Calculated properties

compound; symmetry; system; lab value; theory; remark; volume [Å³/atom]
tetragonal magnesium germanium diarsenide; I4̄2d, No. 122; -; -; DFT-PBEsol; -; 24.6
monoclinic LaYTa₂O₈; P2, No. 3; m/n superlattice, m = 1, n = 1; -; DFT-PBEsol; -; 12.8
tetragonal BaMg₂AuCd; I4mm, No. 107; -; -; SevenNet-0 (machine-learned potential); doubtful: it relaxed to a cell whose proportions differ from the given one's by over 8%; 28.3
tetragonal Ca₂Cu₂BiSb; P4̄m2, No. 115; m/n superlattice, m = 2, n = 2; -; DFT-r2SCAN; -; 23.6
monoclinic Ni₄CuAgPb₂; P2₁/m, No. 11; m/n superlattice, m = 2, n = 2; -; DFT-PBEsol; -; 14.3
ZrAuGa; P63/mmc; -; -; DFT-HSE06; -; 18.2
MgZnO2; P3m1; 3 + 3 superlattice; -; DFT-PBEsol; -; 11.8
Sc2Ru3Co; R-3m; -; -; DFT-PBEsol; -; 15.1
cubic AsTe; Fm3̄m, No. 225; -; -; TM; -; 24.8
rhombohedral CdInSbSe; R3m, No. 160; -; -; DFT-PBEsol; -; 31.3
Al2SbAs; Cmmm; 1 + 1 superlattice; -; r2SCAN+D4; -; 27.0
hexagonal Cu₅In; P6̄2m, No. 189; -; -; MACE-MPA-0 (machine-learned potential); -; 13.6
orthorhombic CoCuAuNi₂; Pmn2₁, No. 31; m/n superlattice, m = 2, n = 2; -; EAM (force field); -; 12.4
monoclinic Ba₂Mg₂BiSbH₂; P2₁/m, No. 11; m/n superlattice, m = 2, n = 2; -; DFT-r2SCAN; -; 26.2
TiS; P63/mmc; -; volume 15.18 Å³/atom (diffraction); DFT-PBEsol; -; 14.3
zeta-phase Ta₄C₃; -; -; -; DFT-PBEsol; -; 12.1
hexagonal NaLaNiCuAs₂; P6̄m2, No. 187; m/n superlattice, m = 2, n = 2; -; DFT-HSE06; -; 20.4
monoclinic MoFe₃Co; Cm, No. 8; -; -; DFT-r2SCAN; doubtful; 12.3
rhombohedral RbCN; R3m, No. 160; -; -; DFT-PBEsol; -; 21.2
tetragonal InBiV₂O₈; I4̄, No. 82; m/n superlattice, m = 1, n = 1; -; SevenNet-0+D3(BJ) (machine-learned potential); -; 12.0
tetragonal BaWNiAs₂; I4̄m2, No. 119; -; -; SevenNet-0 (machine-learned potential); -; 21.6
monoclinic Sb₃TeS; P2/c, No. 13; m/n superlattice, m = 2, n = 2; -; PET-OMat-S (machine-learned potential); -; 30.0
rock-salt cadmium(II) telluride; -; -; CdTe (F-43m): volume 34.01 Å³/atom (diffraction); DFT-PBEsol; -; 27.0
FeCo2Zn; Fm-3m; -; -; DFT (LDA); -; 10.6